DFT results

Formula & Symmetry & Case & experimental value & Functional & Remark & Result \\
\hline
Zr2TiCo6Sn3 intermetallic & Immm, no. 71 & - & - & r2SCAN+rVV10 & - & density of states within about 0.4 eV of the Fermi level 0.260 states/eV per atom; spin polarisation near the Fermi level 57.35 %; largest spin moment on one atom 1.244 μB \\
chalcopyrite magnesium germanium arsenide & - & - & - & DFT (PBEsol) & - & formation energy -0.23 eV per atom \\
manganese aluminum boride MAB phase & - & uniaxially strained by +1% along [100] & unstrained Mn2AlB2 (Cmmm): volume 9.35 Å³/atom (diffraction) & r2SCAN meta-GGA & - & volume 8.9 Å³ per atom \\
In2Ga2S3Se & R3m, no. 160 & - & - & r2SCAN+D3(BJ) & - & formation energy -0.74 eV per atom \\
SnB & R3m & - & - & HSE06 hybrid DFT & - & calculated band gap 0.00 eV \\
mercury telluride & P4_2/mnm, no. 136 & under biaxial strain of +1% in the (001) plane & - & DFT-LDA & - & lowest optical phonon at the zone centre (negative if imaginary) 11.08 cm⁻¹ \\
Cs2PtF4Cl2 & I4/mmm, no. 139 & uniaxially strained by -2% along [001] & - & WC & - & energy relative to the unstrained cell 0.665 meV/atom; uniaxial stress, positive in tension -0.535 GPa \\
Ca2Pd3Ga intermetallic & R-3m, no. 166 & - & - & SCAN+rVV10 & - & density of states within about 0.2 eV of the Fermi level 0.384 states/eV per atom \\
SrMgCu intermetallic & P4/nmm, no. 129 & - & - & r2SCAN meta-GGA & - & resistivity at 300 K 16.1 μΩ cm \\
magnesium zinc selenide (Mg3Zn4Se7) & R3m, no. 160 & - & - & PET-OMat-S (machine-learned potential) & - & volume 25.0 Å³ per atom \\
SrHfPt2 intermetallic & P4/mmm, no. 123 & - & - & HISS & - & elastic Debye temperature 218.0 K \\
calcium yttrium antimonide (CaYSb) & P4/nmm, no. 129 & cell parameters taken from CaScSb & - & r2SCAN meta-GGA & doubtful & resistivity at 300 K 63.6 μΩ cm \\
Ir6Cu3MgZn2 & Cmm2 & - & - & PET-OMAD-S (machine-learned potential) & - & shear modulus (Hill average) 110.1 GPa; Young's modulus (Hill average) 275.1 GPa; highest zone-centre vibration of the computed cell 314.9 cm⁻¹; energy of mixing from Ir2CuZn and Ir2CuMg in the P4mm structure -8.396 meV/atom; Poisson's ratio (Hill average) 0.249; longitudinal speed of sound in a polycrystal 4.648 km/s \\
kotulskite (palladium monotelluride) & P6_3/mmc, no. 194 & uniaxially strained by +2.4% along [1-100] & - & v2-sregTM & doubtful & mean Fermi velocity 5.534 10⁵ m/s \\
CsK3Cl4 & Cmmm & - & - & r2SCAN+D4 & - & lowest optical phonon at the zone centre (negative if imaginary) 44.62 cm⁻¹; mean electronic relative permittivity 2.291; long-wavelength refractive index (mean over directions) 1.514 \\
hafnium monosilicide & F-43m, no. 216 & - & HfSi (Pnma): formation enthalpy -142 kJ/mol (298 K) & HSE06 hybrid DFT & doubtful: it includes the strain energy of another functional's geometry & formation energy 0.51 eV per atom \\
CaGeC & P4/nmm & - & - & SCAN & - & formation energy 0.08 eV per atom \\
CaAuF5 & P-1 & -1% biaxial strain in the (001) plane & - & r2SCAN meta-GGA & - & lattice constant a 4.246 Å; lattice constant c 5.987 Å; density 4.705 g/cm³; mean distance to the nearest neighbour 1.984 Å; shortest distance from F to its first shell of neighbours 1.925 Å; longest distance from F to its first shell of neighbours 2.123 Å \\
InAl4P3Sb2 & R3m, no. 160 & - & - & DFT (PBEsol) & - & bulk modulus 66 GPa \\
B2 ScRu & Pm-3m & - & - & PBEsol+SOC & - & calculated band gap 0.00 eV \\
cesium silver sulfide (CsAgS) & P6_3/mmc, no. 194 & - & - & PET-OMAD-S (machine-learned potential) & - & bulk modulus 35 GPa \\
HfV3CN2 & Imm2, no. 44 & - & - & r2SCAN meta-GGA & - & volume 10.7 Å³ per atom \\
Ru2As3Bi & Pm & - & - & DFT-LDA & - & density of states within about 0.4 eV of the Fermi level 0.255 states/eV per atom \\
ditantalum silicide & P-3m1, no. 164 & - & - & MACE-MPA-0 (machine-learned potential) & without LO-TO splitting & highest zone-center phonon frequency 348 cm⁻¹ \\
Zr2NiAl & Pmm2 & - & - & HSE06 hybrid DFT & - & bulk modulus 112 GPa \\
KLiGeF6 & P312, no. 149 & - & - & PET-MAD-S 1.6 (machine-learned potential) & - & shear modulus (Hill average) 17.20 GPa; Young's modulus (Hill average) 44.03 GPa; elastic constant C11 61.26 GPa; elastic constant C12 23.02 GPa; elastic constant C13 20.25 GPa; elastic constant C33 52.17 GPa \\
TaNb2Co2Mo intermetallic & Cmmm, no. 65 & cell parameters taken from TaNb2W2Mo & - & MACE-MPA-0 (machine-learned potential) & without LO-TO splitting & highest zone-center phonon frequency 142 cm⁻¹ \\
InGa3Te3Se & P3m1, no. 156 & - & - & HLE17 & - & calculated smallest direct gap 0.910 eV \\
chalcopyrite copper gallium sulfide & - & - & volume 18.75 Å³/atom (diffraction) & HSE06 hybrid DFT & - & volume 19.0 Å³ per atom \\
Sr2BiO2 & I4/mmm & - & - & HSE06 hybrid DFT & - & calculated band gap 0.00 eV \\
rubidium barium tantalum oxide (RbBa2TaO5) & Immm, no. 71 & - & - & DFT (PBEsol) & - & volume 17.5 Å³ per atom \\
WPtAg & P4/nmm & +1.2% biaxial strain in the (001) plane & - & r2SCAN meta-GGA & - & volume 16.2 Å³ per atom \\